Calculated properties

## monoclinic Rb₂Te₅ (C2/m)
LDA results
mean atomic volume: 35.8 Å³ per atom

## SnHgS2 (P3m1), +0.5% uniaxial strain along [11-20]
PBEsol results
remark: doubtful: it relaxed to a cell whose proportions differ from the given one's by over 8%
mean atomic volume: 26.5 Å³ per atom

## monoclinic CsAgPdO₂ (C2/m), fixed CsKPdO₂ cell
PBEsol results
nearest-neighbor distance averaged over all atoms: 2.288 Å

## tetragonal NaBaAgVSe₄ (I-4)
r²SCAN results
lowest q = 0 optical phonon frequency ν_opt (minus sign if imaginary): 20.66 cm^-1

## tetragonal Zr₃Pd₄As₄ (I-42m)
PET-OMAD-S (machine-learned potential) results
enthalpy of formation: -0.71 eV per atom

## rhombohedral MgSiO₃ (R32), P = 4 GPa
r²SCAN results
relative volume variation: -1.675 %

## triclinic BaSr₂Ga₃ (P-1)
LDA results
remark: doubtful: it includes the strain energy of another functional's geometry
enthalpy of formation: -0.39 eV per atom

## monoclinic CuHg₂GaSe₃S (Cm)
HSE06 results
harmonic mean of the directional hole effective masses: 0.183 m0

## monoclinic Ba₂CaTaO₆ (C2/m)
HSE06 results
enthalpy of formation: -2.79 eV per atom

## tetragonal Ti₄AuAg (P4/mmm)
AM05 results
mean atomic volume: 16.6 Å³ per atom

## monoclinic CoAgTe₄ (P2/m), P = 0.5 GPa
r²SCAN results
calculated bandgap energy: 0.00 eV

## Li6Au2IBr3 (C2)
PET-MAD-S 1.6+D3(BJ) (machine-learned potential) results
remark: without LO-TO splitting
highest-frequency Γ mode without LO–TO splitting: 349 cm^-1

## hexagonal IrO₃ (P6₃22)
HSE06 results
density of states within about 0.2 eV of the Fermi energy: 0.466 states/eV per atom

## tetragonal CdSiP₂ (I-42d), +1% strain applied along the [100] axis
r²SCAN results
energy relative to the unstrained structure: 0.548 meV per atom
uniaxial stress σ (positive in tension): 0.835 GPa

## hexagonal LiSrAs (P-6m2)
LDA results
polycrystalline shear modulus in the Voigt-Reuss-Hill approximation: 31.13 GPa
isotropic Young's modulus in the Voigt–Reuss–Hill (VRH) scheme: 75.93 GPa
elastic constant C11: 103.0 GPa
elastic constant C12: 26.70 GPa
elastic constant C13: 12.71 GPa

## trigonal In₄N₃P (P3m1)
r2SCAN-L results
enthalpy of formation: -0.04 eV per atom

## wurtzite HgTe (P6₃mc)
r²SCAN results
calculated bandgap energy: 0.00 eV
measured: HgTe (F-43m): band gap = 0 eV (a semimetal, at an unstated temperature)

## CsVOBr3Cl (P1)
r2SCAN+D3(BJ)-ATM results
remark: doubtful
ε∞ (isotropic average): 3.513
mean long-wavelength refractive index: 1.874

## rhombohedral Ge₃C (R-3m), +2.4% isotropic strain within the (0001) plane
PBEsol results
density of states within about 0.2 eV of the Fermi energy: 0.084 states/eV per atom
energy relative to the unstrained structure: 11.92 meV per atom
mean biaxial stress (tension positive): 4.507 GPa

## CdMgZnSSe2 (Cc), +0.75% uniaxial strain along [010]
r2SCAN-L results
calculated minimum vertical band gap: 1.927 eV

## orthorhombic In₂Te (Cmcm), -2% isotropic strain within the (100) plane
optB88-vdW results
density of states within about 0.2 eV of the Fermi energy: 0.395 states/eV per atom

## monoclinic Sc₃HfZr₂Ni₆ (C2/m), +2% isotropic strain within the (001) plane
HISS results
density of states within about 0.4 eV of the Fermi energy: 0.484 states/eV per atom
energy relative to the unstrained structure: 5.924 meV per atom
mean biaxial stress (tension positive): 2.993 GPa

## rhombohedral NaAlPb₂O₆ (R3)
SCAN results
remark: doubtful
harmonic mean of the directional hole effective masses: 3.089 m0

## Cd2Zn4SeS5 (P1)
r²SCAN results
enthalpy of formation: -0.91 eV per atom